First-principles data

Experimentally, unstrained C (phase not stated) has a band gap of 5.5 eV (293 K, insulating carbon).
Task: estimate the rev-vdW-DF2 result for rhombohedral carbon (R-3m) ((0001) in-plane biaxial strain of +2.4%, no out-of-plane cell relaxation).
Answer: computed band gap Eg 0.00 eV

Q: What does LDA give for rhombohedral Hf3Nb2N5 (R-3m) (6 GPa)?
A: The computed band gap Eg is 0.00 eV.

Task: estimate the PBE+U result for NaBiV2O6 (P1).
Answer: lattice constant a 5.413 angstrom, b-axis length 5.475 angstrom and lattice parameter c 5.505 angstrom

Q: What does PET-OMat-S (machine-learned potential) give for LaInPb (I41md)?
A: The E_form is -0.37 eV atom⁻¹.

When unstrained SnPS3 (monoclinic, Pc) is measured, the density is 3.574 g/cm³ (single crystal, calculated from X-ray cell).
Task: estimate the PBE result for paraelectric SnPS3 (under biaxial strain of -0.75% in the (001) plane).
Answer: lattice constant a 6.576 angstrom, b-axis length 7.647 angstrom, lattice parameter c 11.49 angstrom, ρ_calc 3.387 g/cm³, nearest-neighbor distance averaged over all atoms 2.186 angstrom and minimum first-shell distance around S 2.030 angstrom

Task: estimate the r²SCAN result for orthorhombic TiNbSi4 (Amm2).
Answer: ρ_calc 4.823 g/cm³, nearest-neighbor distance averaged over all atoms 2.505 angstrom, lattice constant a 3.583 angstrom, b-axis length 3.535 angstrom, lattice parameter c 13.76 angstrom and Nb-site bond length averaged over the 10 nearest neighbours 2.711 angstrom

Task: estimate the PBE result for orthorhombic MnCoF4 (Cmm2) (-1.6% [010] uniaxial strain).
Answer: highest spin magnetic moment among all atomic sites 4.540 μ_B, strain energy 1.541 meV per atom and uniaxial stress (+ tensile, − compressive) -2.219 GPa

Task: estimate the rev-vdW-DF2 result for As2SiWO8 (Pm).
Answer: ρ_calc 4.592 g/cm³, nearest-neighbor distance averaged over all atoms 1.740 angstrom, lattice constant a 4.874 angstrom, b-axis length 6.787 angstrom, lattice parameter c 5.358 angstrom and interaxial angle β in the conventional cell 92.24 °

Task: estimate the PET-MAD-S 1.6 (machine-learned potential) result for rhombohedral AlBAs2 (R3m) (+1.2% [1-100] uniaxial strain).
Answer: cell volume per atom 18.4 Å3/atom

Q: What does PBE give for monoclinic ScIn2BN4 (Pm)?
A: The cell volume per atom is 13.0 Å3/atom.

Task: estimate the SevenNet-0 (machine-learned potential) result for trigonal WMo2N3 (P-3m1).
Answer: E_form -0.40 eV atom⁻¹

Q: What does PBE+D3(BJ) give for trigonal ordered In0.75Ga0.25Te0.25Se0.75 (P3m1) (+2% [0001] uniaxial strain, lateral dimensions fixed)?
A: The me* is 0.08 m_0.

Q: What does LDA give for rhombohedral HgGaSSe (R3m)?
A: The computed band gap Eg is 0.00 eV.

As measured, GaP (F-43m) has a volume of 20.24 Å³/atom (diffraction).
Task: estimate the PBE result for hexagonal gallium phosphide (P-6m2).
Answer: cell volume per atom 17.9 Å3/atom

When Cu (Fm-3m) is measured, the shear modulus is 45.5 GPa (polycrystal, 291 K, worked, oscillation method), the Young's modulus is 124 GPa (fcc), the C11 is 168.4 GPa (single crystal, 300 K) and the C12 is 121.4 GPa (cubic, single crystal, 298 K).
Q: What does PBEsol give for Cu (Fm-3m)?
A: The DOS near EF (about ±0.2 eV) is 0.296 states/eV per atom, the mean magnitude of the group velocity on the Fermi surface is 10.98 10⁵ m/s, the Hill shear modulus is 58.61 GPa, the Young's modulus E in the Hill approximation is 157.2 GPa, the elastic constant C11 is 204.4 GPa and the elastic constant C12 is 144.5 GPa.

Task: estimate the rev-vdW-DF2 result for hexagonal boron nitride (P-6m2) ((0001) in-plane biaxial strain of -2.4%, no out-of-plane cell relaxation).
Answer: nearest-neighbor distance averaged over all atoms 1.415 angstrom, minimum first-shell distance around B 1.415 angstrom and d_max from B to its first coordination shell 1.415 angstrom